First-principles data

NaBiS2 [R-3m], on the lattice of NaBiSe2 / HSE / calculated E_g^dir: 2.265 eV [lab value: NaBiS2 (alloy, Fm-3m): band gap = 1.4 eV (nanostructure, optical absorption)]